First-principles data

RS-DDH gives Au substituting for Si in α-cristobalite SiO2 [P41212] (12.5% Au) a calculated largest spacing between adjacent energy levels near the Fermi level of 3.502 eV, a calculated electronic gap between occupied and empty levels of 3.130 eV, a total magnetization of the cell of 1 Bohr magnetons and a largest local spin magnetic moment μ_spin of 0.336 Bohr magnetons. When undoped SiO2 (phase not stated) is measured, the band gap is 9.2 eV.

hybrid DFT (HSE06) predicts that Sb substituting for In in CuAu-ordered CuInS2 [P-4m2] (25% Sb) has a calculated largest spacing between adjacent energy levels near the Fermi level of 0.627 eV and a calculated electronic gap between occupied and empty levels of 0.627 eV. Experiment gives undoped CuInS2 (chalcopyrite) a band gap of 1.5 eV (direct, rounded value).

DFT (r2SCAN) gives a tin dopant on an indium site (SnIn) in Al2As6Ga3In [P1] (1 out of 4) a calculated largest spacing between adjacent energy levels near the Fermi level of 0.882 eV and a calculated electronic gap between occupied and empty levels of 0.000 eV.

DFT (LDA) gives a bromine dopant on a sulfur site (BrS) in ReSSe [I-4m2] (1 out of 8) (remark: doubtful: the moment doesn't fit the electron count, so bands are partly filled on this k-mesh) a calculated largest spacing between adjacent energy levels near the Fermi level of 0.269 eV and a calculated electronic gap between occupied and empty levels of 0.000 eV. Experiment gives undoped ReSSe (alloy, P-1) an optical gap of 1.39 eV (exciton peak in optical absorption).